{"formula": "ordered Sr0.5Ca0.5Ni2Sn", "sg": "No. 187", "xc": "DFT-HSE06", "enthalpy of formation [eV/atom]": -0.4}
{"formula": "Al6P4AsSb", "sg": "Pm", "case": "neutral As interstitial, 48-atom cell", "xc": "r2SCAN+rVV10", "calculated maximum gap around the Fermi energy [eV]": 0.655, "calculated E_gap (HOMO-LUMO) [eV]": 0.033}
{"formula": "Au2 Pd5 Te1 (100)", "sg": "No. 139", "case": "6.1 Å film", "xc": "DFT-PBEsol", "density of electronic states g(E) within roughly 0.2 eV on either side of the Fermi level [states/eV per atom]": 0.798}
{"formula": "Cr3 Ga1 Se8 Zn2", "sg": "No. 166", "case": "neutral V_{Cr}, 28-atom cell, from the pure elements", "xc": "DFT-r2SCAN", "remark": "not the ground state", "E_form [eV]": 4.6}
{"formula": "As1 Rh1 (100)", "sg": "No. 62", "case": "11.2 Å film", "xc": "DFT-HSE06", "vacuum work function [eV]": 5.0}
{"formula": "beta2-Na2UF6", "xc": "DFT-r2SCAN", "highest spin magnetic moment among all atomic sites [μB]": 1.945}
{"formula": "Ga1 In1 O4 Zn1", "sg": "No. 8", "xc": "DFT-HSE06", "median photon energy of the optical transitions [eV]": 10.91}
{"formula": "Ta1 W1", "sg": "No. 2", "xc": "DFT-HSE06", "calculated band gap [eV]": 0.0}
{"formula": "Ga2 Mo1 Ni12 V1", "sg": "No. 139", "xc": "DFT-r2SCAN", "density of electronic states g(E) within roughly 0.4 eV on either side of the Fermi level [states/eV per atom]": 0.733}
{"formula": "La5 S8 Y3", "sg": "No. 166", "case": "neutral V_{Y}, 32-atom cell, from the pure elements", "xc": "DFT (LDA)", "remark": "doubtful: it includes the strain energy of another functional's geometry", "E_form [eV]": 2.7}
{"formula": "RbMnVBr6", "sg": "P312", "case": "(11-20) surface, 6.7 Å film", "xc": "DFT-HSE06", "calculated band gap [eV]": 2.7}
{"formula": "ordered CdS0.375Se0.625", "sg": "No. 156", "xc": "vdW-DF-cx", "calculated maximum gap around the Fermi energy [eV]": 0.588, "calculated E_gap (HOMO-LUMO) [eV]": 0.588}
{"formula": "Bi1 La1 O2 Te1 (100)", "sg": "No. 107", "case": "8.1 Å film", "xc": "WC", "remark": "doubtful: it includes the strain energy of another functional's geometry", "surface energy σ [J/m2]": 0.8}
{"formula": "Zr8C3N2", "sg": "C2/m", "case": "P substituting for C (site 2 of 2), 1 in 6", "xc": "DFT-HSE06", "density of electronic states g(E) within roughly 0.4 eV on either side of the Fermi level [states/eV per atom]": 0.357}
{"formula": "Ac2 S2 Te1 (11-20)", "sg": "No. 164", "case": "9.7 Å film", "xc": "PET-OMat-S (machine-learned potential)", "surface energy σ [J/m2]": 0.6}
{"formula": "ordered In0.25Ga0.75", "sg": "No. 99", "case": "Ge_{In}, 1 in 8", "xc": "DFT-PBEsol", "lattice parameter a [Å]": 4.384, "lattice parameter c [Å]": 4.070, "mean dopant-site bond length (CN = 12) [Å]": 2.953, "lattice volume change on a per-atom basis [%]": -1.348}
{"formula": "Cr4 Ni1 V5 (101)", "sg": "No. 123", "case": "8.5 Å film", "xc": "DFT-HSE06", "remark": "doubtful: it includes the strain energy of another functional's geometry", "surface energy σ [J/m2]": 3.1}
{"formula": "Mg14 Ni1 Sn1", "sg": "No. 38", "case": "neutral V_{Mg} (site 4 of 7), 32-atom cell, from the pure elements", "xc": "WC", "remark": "doubtful: it includes the strain energy of another functional's geometry", "E_form [eV]": 0.9}
{"formula": "zinc-blende CdTe", "sg": "F-43m", "observed": "volume = 34.01 Å³/atom (diffraction)", "xc": "DFT-PBEsol", "atomic volume [Å³ per atom]": 34}
{"formula": "C1 Cr1 N1 Nb1", "sg": "No. 160", "case": "neutral N_{C}, 28-atom cell", "xc": "DFT-r2SCAN", "mean outward NN displacement Δr around the defect [Å]": 0.022, "maximum host-atom displacement [Å]": 0.045}
{"formula": "Cu2 In1 Sb1", "sg": "No. 26", "xc": "GAM", "remark": "doubtful: it relaxed to a cell whose proportions differ from the given one's by over 8%", "atomic volume [Å³ per atom]": 19}
{"formula": "Cd2 Se3 Zn1", "sg": "No. 36", "observed": "Cd2 Se3 Zn1 (alloy, P63mc): band gap = 1.99 eV (295 K, photoluminescence)", "xc": "DFT-HSE06", "calculated Eg (direct) [eV]": 1.733}
{"formula": "F6 Li2 Si1", "sg": "No. 150", "xc": "DFT-r2SCAN", "remark": "doubtful", "hole effective mass mh* harmonically averaged over directions [m₀]": 4.674}
{"formula": "Rb3LaCl6", "sg": "C2/m", "case": "(010) surface, 12.0 Å film", "xc": "DFT-r2SCAN", "ionisation energy [eV]": 7.3}